compound  symmetry  case  observed  theory  average volume per atom [Å3/atom]
TaMo₂C₃  P6̄m2, No. 187  +0.8% [0001] uniaxial strain  -  PET-OMat-S (machine-learned potential)  10.8
MgZnHf₂O₆  R3, No. 146  -  -  r²SCAN+rVV10  11.4
K2PdO2  Immm  -  -  DFT-PBEsol  16.9
Hf₃Ru₂CoAs₃  Amm2, No. 38  -  -  MACE-MPA-0 (machine-learned potential)  15.9
V2SeP  P-6m2  -  -  DFT-PBEsol  13.9
wurtzite GeC  -  wurtzite-type initial configuration  -  DFT (r2SCAN)  11.9
NbTeF₂  P4/mmm, No. 123  -  -  DFT-PBEsol  22.0
ZnGeN₂  R3m, No. 160  -  ZnGeN2 (Pna21): volume = 11.40 Å³/atom (diffraction)  PET-OMAD-S (machine-learned potential)  11.5
L12 TiPt₃  -  -  volume = 14.80 Å³/atom (diffraction)  MACE-MPA-0 (machine-learned potential)  15.3
RhNiCuAl₃  Cmcm, No. 63  -  -  PET-OMat-S (machine-learned potential)  13.3
4H-SiC  P63mc  -  SiC (51-layer polytype, R3m): volume = 10.34 Å³/atom (diffraction)  WC  10.4
Bi2ScAlO6  P4/mmm  -  -  DFT (r2SCAN)  11.9